{"formula": "Ga8P7As", "sg": "F-43m, cubic", "xc": "GFN1-xTB (tight binding)", "V/N [A^3/atom]": 22.7}
{"formula": "wurtzite InN", "sg": "P63mc", "experiment": "density 6810 kg/m³ (wurtzite, 300 K), a = 3.533, c = 5.692 Å", "xc": "GGA-PBEsol", "mass density [g/cc]": 6.887, "mean NN distance [Å]": 2.159, "unit-cell parameter a [Å]": 3.541, "unit-cell parameter c [Å]": 5.721, "mean bond length between the In site and its 4 nearest neighbours [Å]": 2.161}
{"formula": "anatase HfO2", "sg": "I41/amd, tetragonal", "xc": "GGA-PBEsol", "m_e* [m₀]": 0.58}
{"formula": "SnPb", "sg": "Fm-3m, cubic", "xc": "PET-OMat-S (machine-learned potential)", "V/N [A^3/atom]": 31.7}
{"formula": "CsSbP2O8", "sg": "P-3, trigonal", "case": "ε = +1.6% along [0001], all other strain components zero", "xc": "GGA-PBEsol", "directionally averaged hole effective mass (harmonic mean) [m₀]": 2.429, "ΔE vs. the undeformed cell [meV/atom]": 0.148, "uniaxial stress (+ tensile, − compressive) [GPa]": 0.574}
{"formula": "EuFe2PAs", "sg": "I4mm, tetragonal", "xc": "SevenNet-0 (machine-learned potential)", "isotropic shear modulus μ (Hill approximation) [GPa]": 28.39, "VRH Young's modulus [GPa]": 74.79, "elastic stiffness constant C11 [GPa]": 150.7, "elastic stiffness constant C12 [GPa]": 62.70, "elastic stiffness constant C13 [GPa]": 51.83, "elastic stiffness constant C33 [GPa]": 60.30}
{"formula": "Ga8PAs7", "sg": "Cm, monoclinic", "case": "shear strain of +3.6% between the [001] and [010] directions", "xc": "HSE06@PBE", "calculated E_gap [eV]": 0.87}
{"formula": "RuSi2", "sg": "Fm-3m, cubic", "case": "with the lattice vectors of CoSi2", "xc": "LDA+SOC", "calculated E_gap [eV]": 0.00}
{"formula": "HgZnSSe", "sg": "P4/mmm, tetragonal", "xc": "LDA", "formation energy from the elements [eV atom⁻¹]": -0.26}
{"formula": "beta-BiNbO4", "experiment": "volume 13.55 Å³/atom (diffraction)", "xc": "GGA-PBEsol", "V/N [A^3/atom]": 13.5}
{"formula": "MoReS2Se2", "sg": "P-6m2, hexagonal", "case": "under 6 GPa pressure", "xc": "PBE+D3(BJ)", "V/N [A^3/atom]": 16.9}
{"formula": "La4P2Te3", "sg": "P-6m2, hexagonal", "xc": "MACE-MPA-0 (machine-learned potential)", "lowest zone-centre optic mode frequency (negative when imaginary) [cm⁻¹]": -110.3}
{"formula": "La5YO9", "sg": "P3m1, trigonal", "case": "(11-20) plane strained biaxially by -1.5%", "xc": "GGA-PBE", "ΔE vs. the undeformed cell [meV/atom]": 3.318, "direction-averaged in-plane stress σ_ip (positive for tension) [GPa]": -2.157}
{"formula": "BaSn3O4", "sg": "Cm", "xc": "GW (G₀W₀@PBE)", "calculated E_gap [eV]": 1.18}
{"formula": "Ta3NbCr2N6", "sg": "Pm, monoclinic", "case": "spins antiparallel between neighbouring (001) planes", "xc": "r²SCAN", "DOS within ~0.4 eV of E_F [states/eV per atom]": 0.357, "highest spin magnetic moment among all atomic sites [Bohr magnetons]": 2.188}
{"formula": "InGaAl2Se6", "sg": "Cm, monoclinic", "case": "(001) plane strained biaxially by +2.4%", "xc": "PET-MAD-S 1.6+D3(BJ) (machine-learned potential)", "V/N [A^3/atom]": 28.2}
{"formula": "Sr2TiTaO6", "sg": "P4/mmm", "xc": "GGA-PBEsol", "DOS within ~0.2 eV of E_F [states/eV per atom]": 0.207}
{"formula": "HfVW2Si4", "sg": "Pmm2, orthorhombic", "xc": "GGA-PBE", "V/N [A^3/atom]": 15.3}
{"formula": "Zn3SSeTe", "sg": "P3m1, trigonal", "xc": "r²SCAN", "lowest zone-centre optic mode frequency (negative when imaginary) [cm⁻¹]": 31.63}
{"formula": "InGaAl2O6", "sg": "R3, rhombohedral", "case": "uniaxial [11-20] strain of -1.5%", "xc": "HSE06@PBE", "calculated E_gap [eV]": 4.81}
{"formula": "GaB2As3", "sg": "P3m1, trigonal", "xc": "r²SCAN", "V/N [A^3/atom]": 16.6}
{"formula": "Sr3Ru2SnO9", "sg": "Cmmm, orthorhombic", "case": "(001) plane strained biaxially by -0.75%", "xc": "GGA-PBE", "total magnetic moment per atom [Bohr magnetons per atom]": 0.28}
{"formula": "MnFePtNi", "sg": "Pmm2", "case": "-1% biaxial strain in the (001) plane", "xc": "GGA-PBE", "DOS within ~0.4 eV of E_F [states/eV per atom]": 0.958, "highest spin magnetic moment among all atomic sites [Bohr magnetons]": 3.496, "ΔE vs. the undeformed cell [meV/atom]": 2.500, "direction-averaged in-plane stress σ_ip (positive for tension) [GPa]": -2.976}
{"formula": "Sc2TiSiO7", "sg": "Cm, monoclinic", "case": "uniaxial [100] strain of +0.5%", "xc": "optB88-vdW", "remark": "doubtful", "directionally averaged hole effective mass (harmonic mean) [m₀]": 4.849}